{"compound": "Ba2TiO4", "space_group": "Cmcm, orthorhombic", "method": "DFT (r2SCAN)", "volume per atom [Å³/atom]": 15.4, "observed": "Ba2TiO4 (P21/c): volume 17.65 Å³/atom (diffraction)"}
{"compound": "paraelectric LiNbO3", "method": "hybrid DFT (HSE06)", "formation energy per atom [eV atom⁻¹]": -2.63, "observed": "LiNbO3 (rhombohedral, R3c): formation enthalpy -1342 kJ/mol (powder, 298 K, oxide melt solution calorimetry with thermochemical cycle)"}
{"compound": "Zr2PTe2", "space_group": "R-3m, rhombohedral", "method": "DFT (PBE)", "density ρ [g/cm3]": 5.96, "formation energy with respect to competing phases [meV per atom]": -33, "cohesive energy [eV atom⁻¹]": 5.28, "N(E_F) [per eV per atom]": 0.387}
{"compound": "PdSeO4", "space_group": "C2/c, monoclinic", "method": "hybrid DFT (HSE06)", "computed bandgap energy [eV]": 3.39}
{"compound": "LiRhO2", "space_group": "Fd-3m, cubic", "method": "DFT (r2SCAN)", "volume per atom [Å³/atom]": 9.5}
{"compound": "Li2BeGeO4", "space_group": "I-4, tetragonal", "method": "DFT (r2SCAN)", "volume per atom [Å³/atom]": 9.3}
{"compound": "Ti2RuH2", "space_group": "I4/mmm, tetragonal", "method": "DFT (r2SCAN)", "density ρ [g/cm3]": 6.52, "formation energy with respect to competing phases [meV per atom]": 66, "cohesive energy [eV atom⁻¹]": 4.66, "N(E_F) [per eV per atom]": 0.29}
{"compound": "V3Os3Be2", "space_group": "R32, rhombohedral", "method": "DFT (r2SCAN)", "density ρ [g/cm3]": 12.53, "cohesive energy [eV atom⁻¹]": 6.07, "N(E_F) [per eV per atom]": 0.43}
{"compound": "GdNiAl4", "space_group": "Cmcm, orthorhombic", "method": "DFT (r2SCAN)", "bulk modulus [GPa]": 98}
{"compound": "anti-K2NiF4-type Ba4As2O", "method": "r2SCAN+rVV10", "volume per atom [Å³/atom]": 32.5}
{"compound": "Ta7Re3Ni6B2", "space_group": "Amm2, orthorhombic", "method": "DFT (PBE)", "formation energy per atom [eV atom⁻¹]": -0.45}
{"compound": "NaGaBr2Cl2", "space_group": "Fmm2", "method": "r2SCAN+rVV10", "formation energy with respect to competing phases [meV per atom]": 24}
{"compound": "NiZrF6", "space_group": "Fm-3m, cubic", "method": "DFT (PBE)", "maximum local magnetic moment [μ_B]": 1.69, "magnetisation μ_0M [T]": 0.00, "ferromagnetic stabilization energy relative to the lowest competing magnetic order [meV per magnetic atom]": -7}
{"compound": "Pt3RhTe5", "space_group": "P-3m1", "method": "r2SCAN+rVV10", "volume per atom [Å³/atom]": 23.3}
{"compound": "LaBiO2Se", "space_group": "I4mm, tetragonal", "method": "HSE06+D3", "net magnetic moment μ [Bohr magnetons per atom]": 0.00}
{"compound": "BaCoS2", "space_group": "Cmcm", "system": "transition: Néel", "method": "r2SCAN linear response, mean field", "linear-response MFA antiferromagnetic transition temperature T_N [K]": 604}
{"compound": "W2MnRuP4", "space_group": "Pc", "method": "DFT (r2SCAN)", "density ρ [g/cm3]": 9.45, "formation energy with respect to competing phases [meV per atom]": 81, "cohesive energy [eV atom⁻¹]": 5.34, "N(E_F) [per eV per atom]": 0.34}
{"compound": "CsSmZnTe3", "space_group": "Cmcm, orthorhombic", "method": "the free ion's multiplets", "μ_eff (free f ion, 300 K) [μ_B]": 1.6}
{"compound": "Be(HF2)F", "space_group": "P2_12_12_1, orthorhombic", "method": "DFT (PBE)", "density ρ [g/cm3]": 1.50, "formation energy with respect to competing phases [meV per atom]": -12, "cohesive energy [eV atom⁻¹]": 4.47}
{"compound": "LaOs2Be2", "space_group": "I4/mmm, tetragonal", "method": "r2SCAN+rVV10", "volume per atom [Å³/atom]": 16.7}
{"compound": "K2HfSe3", "space_group": "Cmcm, orthorhombic", "method": "DFT (PBE)", "density ρ [g/cm3]": 4.11, "cohesive energy [eV atom⁻¹]": 4.01}
{"compound": "KB2PO6", "space_group": "Ama2, orthorhombic", "method": "DFT (r2SCAN)", "computed bandgap energy [eV]": 7.04}
{"compound": "Nd3C18Se2F5", "space_group": "P1, triclinic", "method": "r2SCAN+rVV10", "remark": "4f levels left out", "computed E_g^dir [eV]": 0.22}
{"compound": "RuBeSi", "space_group": "I4mm, tetragonal", "method": "DFT (PBE)", "volume per atom [Å³/atom]": 11.3}